| Formula | Symmetry | System | Method | Remark | Maximum zone-center phonon frequency (no LO-TO splitting) [cm⁻¹] | measured |
|---|---|---|---|---|---|---|
| Rh2ZnMg | P4/mmm | - | GGA-PBEsol | without LO-TO splitting | 311 | - |
| NbVGe4 | C2/m | - | r²SCAN | without LO-TO splitting | 251 | - |
| Zr3HfN4 | Pmmm | - | SOGGA11 | without LO-TO splitting | 535 | - |
| K2Be2PAs | P-6m2 | - | GGA-PBEsol | without LO-TO splitting | 588 | - |
| wurtzite cadmium telluride | P63mc | uniaxial [0001] strain of +1% | optB88-vdW | without LO-TO splitting | 138 | unstrained CdTe (F-43m): highest zone-centre phonon 141 cm⁻¹ (Raman scattering) |
| InCu2 | Fd-3m | - | HSE | without LO-TO splitting | 278 | - |
| AlGaN2 | Cm | uniaxial [100] strain of +1.5% | r²SCAN | without LO-TO splitting | 715 | - |
| Zn2CdTeO6 | R3 | - | r2SCAN+D4 | without LO-TO splitting | 711 | - |
| Ba2InO3Br | P4/nmm | +2% biaxial strain in the (001) plane, other dimensions held | r2SCAN+D3(BJ) | without LO-TO splitting | 584 | - |
| Mn7Co | Fm-3m | - | PET-OMat-S (machine-learned potential) | without LO-TO splitting | 278 | - |
| Fe5W3 | P4/mmm | - | GGA-PBEsol | without LO-TO splitting | 278 | - |
| LaNi3Cu2 | P6/mmm | +2.4% biaxial strain in the (0001) plane | GGA-PBEsol | without LO-TO splitting | 300 | - |
| Al4In2P5As | P3m1 | - | SevenNet-0 (machine-learned potential) | without LO-TO splitting | 406 | - |
| In6P3AsSb2 | P3m1 | uniaxial [1-100] strain of -1.5% | GGA-PBEsol | without LO-TO splitting | 313 | - |
| Au2Ni | I4/mmm | - | BEEF-vdW | without LO-TO splitting | 190 | - |
| Ag4Cl3Br | I-42m | uniaxial [001] strain of +1.5%, laterally clamped | GGA-PBEsol | without LO-TO splitting | 197 | - |
| In2B3Sb5 | R3m | - | GGA-PBEsol | without LO-TO splitting | 577 | - |
| ZnHg3Se4 | I-42m | - | SevenNet-0 (machine-learned potential) | without LO-TO splitting | 174 | - |
| AlZn3 | P-6m2 | - | HSE | without LO-TO splitting | 173 | - |
| AuIn3P4 | I-42m | - | HSE | without LO-TO splitting | 318 | - |
| CdZnMg3 | Imm2 | P = 1 GPa | PET-OMat-S (machine-learned potential) | without LO-TO splitting | 277 | - |
| N2S3O2 | C2/c | P = 6 GPa | PET-OMat-S+D3(BJ) (machine-learned potential) | without LO-TO splitting | 1109 | - |
| CTe2 | Pa-3 | - | rev-vdW-DF2 | doubtful: the differences between the cells may be largely numerical noise or rounding; without LO-TO splitting | 1160 | - |
| Ga2La4N | I4/mmm | - | GGA-PBEsol | without LO-TO splitting | 328 | - |